Simulation summary

1. AlB2-type CrB₂: DFT (PBEsol) largest site-resolved magnetic moment 1.02 μB, magnetisation μ0M 0.00 T, magnitude of the spin polarisation P at the Fermi energy 0.00 %, E(lowest non-FM order) − E(FM) -31 meV per magnetic atom [measured: ordered moment = 0.5 μB (hexagonal C32 (AlB2-type), single crystal, for Cr, neutron scattering)]
2. Fe1 O56 Pt15 Sc16 in R3̄m: r2SCAN meta-GGA largest site-resolved magnetic moment 1.76 μB, magnetisation μ0M 0.02 T
3. cubic perovskite SrCrO₃ in Pm3̄m: r2SCAN meta-GGA largest site-resolved magnetic moment 1.59 μB, magnetisation μ0M 0.00 T, magnitude of the spin polarisation P at the Fermi energy 0.00 %, E(lowest non-FM order) − E(FM) -79 meV per magnetic atom [measured: SrCrO3 (tetragonal perovskite, P4/mmm): ordered moment = 0.8 μB (for Cr, minority tetragonal phase)]
4. TiMnBe4 in F-43m: r2SCAN meta-GGA largest site-resolved magnetic moment 2.42 μB, magnetisation μ0M 0.20 T, magnitude of the spin polarisation P at the Fermi energy 100 %, E(lowest non-FM order) − E(FM) 257 meV per magnetic atom
5. Cd1 O32 Sr3 V12 in C2/m: r²SCAN+U (remark: the magnetic order is undecided) largest site-resolved magnetic moment 0.77 μB, magnetisation μ0M 0.07 T, E(lowest non-FM order) − E(FM) 0.0 meV per magnetic atom
6. Hf3 Se5 in P31m: r²SCAN+rVV10 largest site-resolved magnetic moment 0.09 μB, magnetisation μ0M 0.06 T, magnitude of the spin polarisation P at the Fermi energy 13 %
7. Ti8MnCu3 in P4/mmm: r2SCAN meta-GGA (remark: the magnetic order is undecided) largest site-resolved magnetic moment 3.50 μB, magnetisation μ0M 0.19 T, magnitude of the spin polarisation P at the Fermi energy 27 %, E(lowest non-FM order) − E(FM) 1 meV per magnetic atom
8. Li24CrNb7O32 in Cm: r2SCAN meta-GGA (remark: the magnetic order is undecided) largest site-resolved magnetic moment 0.82 μB, magnetisation μ0M 0.02 T, E(lowest non-FM order) − E(FM) 0.0 meV per magnetic atom
9. Al2 Eu1 Se4 in Cccm: r2SCAN meta-GGA (remark: the magnetic order is undecided) largest site-resolved magnetic moment 6.93 μB, magnetisation μ0M 0.44 T, E(lowest non-FM order) − E(FM) 0.0 meV per magnetic atom
10. Ag7 Au8 F32 Zn1 in I422: PBE0 largest site-resolved magnetic moment 0.07 μB, magnetisation μ0M 0.02 T
11. La36TaW5O72 in P-1: r2SCAN meta-GGA (remark: the magnetic order is undecided) largest site-resolved magnetic moment 0.03 μB, magnetisation μ0M 0.01 T, magnitude of the spin polarisation P at the Fermi energy 51 %
12. Co47 Ga16 Nb1 in Fmm2: r2SCAN meta-GGA largest site-resolved magnetic moment 2.19 μB, magnetisation μ0M 1.23 T, magnitude of the spin polarisation P at the Fermi energy 48 %, E(lowest non-FM order) − E(FM) 32 meV per magnetic atom
13. V2FeGe in Ama2: r2SCAN meta-GGA largest site-resolved magnetic moment 2.12 μB, magnetisation μ0M 0.00 T, magnitude of the spin polarisation P at the Fermi energy 0.00 %, E(lowest non-FM order) − E(FM) -36 meV per magnetic atom
14. Cu7 F48 Pd1 Sb8 in C2/m: r2SCAN meta-GGA (remark: the magnetic order is undecided) largest site-resolved magnetic moment 0.89 μB, magnetisation μ0M 0.00 T, magnitude of the spin polarisation P at the Fermi energy 5 %
15. Ag1 Ca23 Hf4 O32 in P2/m: r2SCAN meta-GGA largest site-resolved magnetic moment 0.38 μB, magnetisation μ0M 0.00 T, E(lowest non-FM order) − E(FM) -3 meV per magnetic atom
16. BaTi2As2O in P4/mmm: r2SCAN meta-GGA largest site-resolved magnetic moment 0.43 μB, magnetisation μ0M 0.00 T, magnitude of the spin polarisation P at the Fermi energy 0.00 %
17. La4 Ru1 in Pbcm: r2SCAN meta-GGA largest site-resolved magnetic moment 0.37 μB, magnetisation μ0M 0.00 T, magnitude of the spin polarisation P at the Fermi energy 0.00 %, E(lowest non-FM order) − E(FM) -4 meV per magnetic atom
18. Cr1 Mo1 O7 V1 in P1̄: r²SCANh largest site-resolved magnetic moment 2.35 μB, magnetisation μ0M 0.00 T, E(lowest non-FM order) − E(FM) -6 meV per magnetic atom
19. ScTiP in Pnma: r2SCAN meta-GGA largest site-resolved magnetic moment 0.67 μB, magnetisation μ0M 0.00 T, magnitude of the spin polarisation P at the Fermi energy 0.00 %, E(lowest non-FM order) − E(FM) -7 meV per magnetic atom
20. Pr7CrNb8O32 in C2: r2SCAN meta-GGA (remark: 4f moments left out; the magnetic order is undecided) largest site-resolved magnetic moment 2.37 μB, magnetisation μ0M 0.05 T
21. Ni3 Np2 P4 in P4̄m2: r2SCAN meta-GGA largest site-resolved magnetic moment 3.51 μB, magnetisation μ0M 0.00 T, magnitude of the spin polarisation P at the Fermi energy 0.00 %, E(lowest non-FM order) − E(FM) -130 meV per magnetic atom
22. Fe2 La1 O7 Sr2 in I4/mmm: r²SCAN+U (remark: the magnetic order is undecided) largest site-resolved magnetic moment 3.73 μB, magnetisation μ0M 0.69 T, magnitude of the spin polarisation P at the Fermi energy 100 %, E(lowest non-FM order) − E(FM) 0.0 meV per magnetic atom
23. Ni2MnIn in Fm-3m: r2SCAN meta-GGA largest site-resolved magnetic moment 3.85 μB, magnetisation μ0M 1.03 T, magnitude of the spin polarisation P at the Fermi energy 58 %, E(lowest non-FM order) − E(FM) 31 meV per magnetic atom [measured: ordered moment = 3.7 μB (for Mn, 15 K, XMCD), saturation moment per atom = 1.143 μB (low-temperature magnetization)]
24. MnCrTeO6 in P21212: r²SCAN+U+rVV10 largest site-resolved magnetic moment 4.12 μB, magnetisation μ0M 0.00 T, E(lowest non-FM order) − E(FM) -11 meV per magnetic atom
25. Gd4PdO7 in P-1: r2SCAN meta-GGA (remark: the magnetic order is undecided) largest site-resolved magnetic moment 6.86 μB, magnetisation μ0M 0.49 T, E(lowest non-FM order) − E(FM) -3 meV per magnetic atom
26. Ca1 Co9 Lu2 in R3̄m: r2SCAN meta-GGA largest site-resolved magnetic moment 1.99 μB, magnetisation μ0M 0.91 T, magnitude of the spin polarisation P at the Fermi energy 58 %, E(lowest non-FM order) − E(FM) 95 meV per magnetic atom
27. Pa2 S6 V1 in C2/m: r²SCAN+rVV10 largest site-resolved magnetic moment 2.05 μB, magnetisation μ0M 0.00 T, E(lowest non-FM order) − E(FM) -32 meV per magnetic atom
28. B2 TiCo: r2SCAN meta-GGA largest site-resolved magnetic moment 1.40 μB, magnetisation μ0M 0.39 T, magnitude of the spin polarisation P at the Fermi energy 66 %, E(lowest non-FM order) − E(FM) 83.8 meV per magnetic atom
29. Cd31NiSe32 in P-1: r2SCAN meta-GGA largest site-resolved magnetic moment 1.43 μB, magnetisation μ0M 0.00 T, E(lowest non-FM order) − E(FM) -3 meV per magnetic atom
30. Ge3 V5 in I4/mcm: r2SCAN meta-GGA largest site-resolved magnetic moment 1.05 μB, magnetisation μ0M 0.00 T, magnitude of the spin polarisation P at the Fermi energy 0.00 %, E(lowest non-FM order) − E(FM) -20 meV per magnetic atom
31. Gd1 Te3 in Cmcm: optB86b-vdW (remark: the magnetic order is undecided) largest site-resolved magnetic moment 6.94 μB, magnetisation μ0M 0.00 T, magnitude of the spin polarisation P at the Fermi energy 0.00 %
32. Al7 Cr1 O32 Ru8 in P1̄: r2SCAN meta-GGA (remark: the magnetic order is undecided) largest site-resolved magnetic moment 1.77 μB, magnetisation μ0M 0.00 T, E(lowest non-FM order) − E(FM) -139 meV per magnetic atom